How well do first-principles methods describe C5H5Br3GaN (P21/c)?

Volume
- calculated, PET-MAD-S 1.6+D3(BJ) (machine-learned potential): 16.31 Å³/atom
- calculated, BEEF-vdW: 18.66 Å³/atom
- calculated, LDA: 14.38 Å³/atom
- calculated, r2SCAN+D3(BJ): 16.26 Å³/atom
- calculated, HSE06+D3(BJ): 16.1 Å³/atom
- calculated, rVV10: 16.1 Å³/atom
- calculated, r2SCAN+rVV10: 16.01 Å³/atom
- measured: 16.45 Å³/atom (123 K, diffraction)